Calculated properties

Crystal	Symmetry	System	Functional	Remark	Result	experiment
6H-PbI2	-	-	HSE06@PBE	-	computed minimum direct energy gap 2.814 eV	PbI2 (P-3m1): band gap 2.5 eV (earlier measurements by other methods)
orthorhombic Sn4GeSi3	Pmm2	-	DFT (PBE)	-	lattice constant a 4.272 Å; lattice parameter b 4.327 Å; lattice parameter c 12.24 Å	-
HfTaPtSe6	-	2D slab	DFT (PBE)	doubtful	workfunction 4.70 eV	-
monoclinic Na3BSe2S	Cc	-	PET-OMat-S (machine-learned potential)	-	formation enthalpy -0.85 eV/atom	-